Calculated properties

Task: estimate the DFT (LDA) result for a neutral native vanadium interstitial in VCa$_2$N$_3$ (Cmc2$_1$) (simulation box of 36 atoms).
Answer: calculated largest spacing between adjacent energy levels near the Fermi level 0.891 eV and calculated HOMO-LUMO energy gap ΔE$_{HL}$ 0.090 eV

Task: estimate the hybrid DFT (HSE06) result for In substituting for Ni (InNi) (site 2 of 2) in alpha-MoNiO$_4$ (C2/m) (sublattice concentration 1/4).
Answer: calculated largest spacing between adjacent energy levels near the Fermi level 3.170 eV, calculated HOMO-LUMO energy gap ΔE$_{HL}$ 0.000 eV, net spin magnetization integrated over the cell 5 μB and max. atomic spin moment m$_s$ 1.749 μB
Measurements on undoped MoNiO4 (C2/m) find a band gap of 2.2 eV.

Task: estimate the r2SCAN+rVV10 result for LiLa2FeO6 (R-3) (remark: not the ground state).
Answer: calculated largest spacing between adjacent energy levels near the Fermi level 1.246 eV and calculated HOMO-LUMO energy gap ΔE$_{HL}$ 1.246 eV

Task: estimate the optB86b-vdW result for Pb substituting for S (PbS) in orthorhombic InS (sublattice concentration 1/16).
Answer: calculated largest spacing between adjacent energy levels near the Fermi level 0.275 eV and calculated HOMO-LUMO energy gap ΔE$_{HL}$ 0.151 eV
When undoped InS (orthorhombic, Pnnm) is measured, the band gap is 1.9 eV.

Q: What does hybrid DFT (HSE06) give for Cd$_2$MgS$_2$Te (P3m1)?
A: The calculated largest spacing between adjacent energy levels near the Fermi level is 1.000 eV and the calculated HOMO-LUMO energy gap ΔE$_{HL}$ is 1.000 eV.

Q: What does hybrid DFT (HSE06) give for neutral antisite In on the Al sublattice (InAl) in Al$_2$In$_2$PAs$_3$ (P$\bar{4}$m2) (simulation box of 32 atoms)?
A: The calculated largest spacing between adjacent energy levels near the Fermi level is 1.626 eV and the calculated HOMO-LUMO energy gap ΔE$_{HL}$ is 1.626 eV.

Task: estimate the hybrid DFT (HSE06) result for a neutral vacancy on the As sublattice (VAs) (site 2 of 2) in PbCuAsS$_3$ (Pmn2$_1$) (simulation box of 24 atoms) (remark: doubtful: the moment doesn't fit the electron count, so bands are partly filled on this k-mesh).
Answer: calculated largest spacing between adjacent energy levels near the Fermi level 1.227 eV, calculated HOMO-LUMO energy gap ΔE$_{HL}$ 0.000 eV, net spin magnetization integrated over the cell 1.999 μB and max. atomic spin moment m$_s$ 0.375 μB
Measurements on undoped PbCuAsS3 (orthorhombic, Pmn21) find a band gap of 1.31 eV.

Q: What does PBE0 give for Ag substituting for Zn (AgZn) (site 4 of 4) in Zn$_2$MgO$_3$ (P3m1) (sublattice concentration 1/16)?
A: The calculated largest spacing between adjacent energy levels near the Fermi level is 1.738 eV, the calculated HOMO-LUMO energy gap ΔE$_{HL}$ is 0.000 eV, the net spin magnetization integrated over the cell is 1 μB and the max. atomic spin moment m$_s$ is 0.276 μB.
In experiments on Zn2MgO3 (alloy, P63mc), the band gap is 3.99 eV (film, optical transmission).

Task: estimate the DFT (r2SCAN) result for Ni substituting for S (NiS) (site 4 of 8) in AsS$_2$ (P2$_1$) (sublattice concentration 1/16).
Answer: calculated largest spacing between adjacent energy levels near the Fermi level 1.159 eV and calculated HOMO-LUMO energy gap ΔE$_{HL}$ 1.159 eV

Task: estimate the hybrid DFT (HSE06) result for Rh substituting for vanadium ($\mathrm{Rh_{V}}$) in VLuO$_4$ (C2/c) (sublattice concentration 1/4).
Answer: calculated largest spacing between adjacent energy levels near the Fermi level 1.924 eV and calculated HOMO-LUMO energy gap ΔE$_{HL}$ 1.924 eV
Measurements on undoped VLuO4 (I41/amd) find a band gap of 3.76 eV (optical absorption).

Task: estimate the r2SCAN+rVV10 result for a neutral In interstitial in In3Al2N5 (Imm2) (30-atom cell).
Answer: calculated largest spacing between adjacent energy levels near the Fermi level 0.600 eV and calculated HOMO-LUMO energy gap ΔE$_{HL}$ 0.000 eV
Measurements on Al0.40In0.60N (alloy, P63mc) find an optical gap of 2.3 eV (film, 298 K, apparent gap, high residual carrier concentration, optical transmittance).

Task: estimate the hybrid DFT (HSE06) result for Zn substituting for Tl (ZnTl) (site 1 of 2) in TlRbBr$_3$ (R$\bar{3}$) (sublattice concentration 1/6).
Answer: calculated largest spacing between adjacent energy levels near the Fermi level 1.565 eV and calculated HOMO-LUMO energy gap ΔE$_{HL}$ 0.000 eV

Q: What does DFT (r2SCAN) give for a neutral native Sc interstitial ($\mathrm{Sc_{i}}$) in MoSc$_2$MgO$_6$ (R3) (simulation box of 40 atoms)?
A: The calculated largest spacing between adjacent energy levels near the Fermi level is 0.711 eV and the calculated HOMO-LUMO energy gap ΔE$_{HL}$ is 0.024 eV.

Task: estimate the hybrid DFT (HSE06) result for neutral antisite Bi on the Na sublattice (BiNa) (site 2 of 2) in Na$_4$Ag$_2$SbBi (Amm2) (simulation box of 32 atoms).
Answer: calculated largest spacing between adjacent energy levels near the Fermi level 0.548 eV and calculated HOMO-LUMO energy gap ΔE$_{HL}$ 0.548 eV

Q: What does BLYP give for O substituting for N (ON) in Ba$_2$NH (R3m) (sublattice concentration 1/7)?
A: The calculated largest spacing between adjacent energy levels near the Fermi level is 1.562 eV and the calculated HOMO-LUMO energy gap ΔE$_{HL}$ is 0.000 eV.

Q: What does r2SCAN+D3(BJ) give for BiSb$_5$Se$_6$Te$_3$ (P1)?
A: The calculated largest spacing between adjacent energy levels near the Fermi level is 0.644 eV and the calculated HOMO-LUMO energy gap ΔE$_{HL}$ is 0.644 eV.

Q: What does hybrid DFT (HSE06) give for Ba3Ti2PbO9 (P-3m1)?
A: The calculated largest spacing between adjacent energy levels near the Fermi level is 3.492 eV and the calculated HOMO-LUMO energy gap ΔE$_{HL}$ is 3.492 eV.

Q: What does r2SCAN+D3(BJ) give for Mo substituting for Ta in Li2TaBiO6 (R3) (1 in 7)?
A: The calculated largest spacing between adjacent energy levels near the Fermi level is 1.897 eV and the calculated HOMO-LUMO energy gap ΔE$_{HL}$ is 0.000 eV.

Task: estimate the EV93 result for Ir substituting for Ti (IrTi) in rutile TiO$_2$ (sublattice concentration 1/8).
Answer: calculated largest spacing between adjacent energy levels near the Fermi level 0.459 eV and calculated HOMO-LUMO energy gap ΔE$_{HL}$ 0.000 eV
In the lab, undoped TiO2 (rutile, P42/mnm) shows a band gap of 3.0 eV (bulk).

Q: What does DSH give for N substituting for O (NO) (5-fold site) in NiBa$_3$Ge$_2$O$_8$ (P$\bar{3}$m1) (sublattice concentration 1/16) (remark: doubtful)?
A: The calculated largest spacing between adjacent energy levels near the Fermi level is 2.735 eV.

Q: What does RS-DDH give for K2NiF4-type SnBa$_2$O$_4$?
A: The calculated largest spacing between adjacent energy levels near the Fermi level is 5.099 eV and the calculated HOMO-LUMO energy gap ΔE$_{HL}$ is 5.099 eV.

Q: What does hybrid DFT (HSE06) give for rhombohedral AlBiO$_3$ (R3c)?
A: The calculated largest spacing between adjacent energy levels near the Fermi level is 4.229 eV and the calculated HOMO-LUMO energy gap ΔE$_{HL}$ is 4.229 eV.

Task: estimate the hybrid DFT (HSE06) result for neutral antisite In on the Al sublattice (InAl) (next to 4 P) in Al$_3$In$_3$P$_2$As$_4$ (P3m1) (simulation box of 48 atoms).
Answer: calculated largest spacing between adjacent energy levels near the Fermi level 1.339 eV and calculated HOMO-LUMO energy gap ΔE$_{HL}$ 1.339 eV

Task: estimate the RS-DDH result for neutral antisite Te on the Ag sublattice (TeAg) in Ag$_3$RbTe$_2$ (P$\bar{3}$m1) (simulation box of 36 atoms).
Answer: calculated largest spacing between adjacent energy levels near the Fermi level 1.797 eV, calculated HOMO-LUMO energy gap ΔE$_{HL}$ 0.609 eV, net spin magnetization integrated over the cell 1 μB and max. atomic spin moment m$_s$ 0.292 μB